{"formula": "HgBe3S3Se", "sg": "R3m, #160", "xc": "HSE06", "volume [Å³/atom]": 17.5}
{"formula": "TaCu5", "sg": "P-62m, #189", "xc": "EAM (force field)", "volume [Å³/atom]": 12.4}
{"formula": "C2CuN2S2", "sg": "P21/c", "xc": "rVV10", "volume [Å³/atom]": 17.7, "expt.": "C2CuN2S2 (P-1): volume 17.25 Å³/atom (300 K, diffraction)"}
{"formula": "Mg3CdZn2Se6", "sg": "P3m1", "xc": "WC", "volume [Å³/atom]": 25.7}
{"formula": "Ni2Li", "sg": "P-3m1", "xc": "r²SCAN", "volume [Å³/atom]": 11.0}
{"formula": "α-Si3N4", "sg": "P31c", "xc": "r²SCAN", "volume [Å³/atom]": 10.4, "expt.": "volume 10.49 Å³/atom (diffraction)"}
{"formula": "ordered Ge0.625Si0.375", "sg": "R3m, #160", "xc": "r²SCAN", "volume [Å³/atom]": 21.7}
{"formula": "IrPtSn4", "sg": "P4/mmm, #123", "case": "-0.8% isotropic strain within the (001) plane", "xc": "r²SCAN+SOC", "volume [Å³/atom]": 21.8}